Calculated properties

Task: estimate the r2SCAN+rVV10 result for Cu$_2$ReCl$_6$ in P$\bar{3}$.
Answer: density 4.54 g/cm³, energy above competing phases 34 meV/atom and cohesive energy 3.47 eV/atom

Q: What does r2SCAN give for the HgNi$_3$O$_4$ (01$\bar{1}$2) surface in P$\bar{3}$m1?
A: The surface energy is 0.81 J/m2.

Task: estimate the r2SCAN+rVV10 result for CoTa$_2$S$_6$ in P$\bar{1}$.
Answer: density 5.48 g/cm³, energy above competing phases 69 meV/atom and cohesive energy 5.37 eV/atom

Q: What does r2SCAN+rVV10 give for La$_2$NiSnS$_6$ in P2$_1$/c?
A: The density is 4.99 g/cm³, the energy above competing phases is 57 meV/atom and the cohesive energy is 5.03 eV/atom.

Q: What does r2SCAN give for BaRh$_2$Si$_2$ in I4/mmm?
A: The formation energy is -0.94 eV/atom.

Task: estimate the r2SCAN+rVV10 result for Mg$_2$(SO$_4$)S in C2/m.
Answer: volume 13.3 Å³/atom

Q: What does r2SCAN give for the (010) surface of Zr4O in Cmce?
A: The work function is 3.50 eV.

Q: What does r2SCAN give for the Ti$_3$SiO (1 3 1) surface in Cmcm?
A: The surface energy is 1.94 J/m2.

Task: estimate the r2SCAN result for SrCe$_5$Ni$_3$ in P4/mmm.
Answer: volume 25.2 Å³/atom

Q: What does r2SCAN+rVV10 give for Fe$_2$PdS$_4$ in P2$_1$/c?
A: The largest atomic moment is 3.31 μB, the magnetisation is 0.00 T and the lead of parallel spins over the best other order is -493 meV per magnetic atom.

Q: What does r2SCAN+U give for InV5O12 in C2/c?
A: The shear modulus is 53 GPa and the Young's modulus is 134 GPa.

Task: estimate the r2SCAN+rVV10 result for the K$_5$AgO$_2$S (1 0 0) surface in P4/mmm.
Answer: ionization potential 2.94 eV

Experimentally, NiPt (P4/mmm) has a formation enthalpy of -19 kJ/mol (298 K, calorimetry).
Task: estimate the r2SCAN result for NiPt in Pmma.
Answer: formation energy -0.09 eV/atom

Q: What does r2SCAN+rVV10 give for TaNbSb$_2$ in C2/m?
A: The density is 10.07 g/cm³, the energy above competing phases is 48 meV/atom, the cohesive energy is 5.43 eV/atom and the states at Fermi level is 0.39 per eV per atom.

Q: What does HSE06 give for Be$_3$SiB$_2$ in Ia$\bar{3}$?
A: The calculated least direct gap is 0.49 eV.

Q: What does r2SCAN+rVV10 give for MgAu2S2 in I41/a?
A: The volume is 28.0 Å³/atom.